Simulation summary

compound; space group; system; theory; theoretical bandgap [eV]; measured
delafossite ScCuO2; R-3m; -; r2SCAN meta-GGA; 2.5; optical gap 3.88 eV (3-layer polytype, powder, UV-vis absorption spectra)
ordered In0.8Ga0.2As0.6Sb0.4; R3m; (11-20) surface plane, slab thickness = 6.6 Å; HSE06 hybrid DFT; 0.8; -
NiSiSr; P2_13; (001) surface plane, slab thickness = 9.4 Å; DFT-LDA; 0.0; -
dibismuth triselenide; R-3c; (0001) surface plane, slab thickness = 9.7 Å; HSE06 hybrid DFT; 1.3; bulk Bi2Se3 (rhombohedral, R-3m): band gap 0.3 eV (single crystal)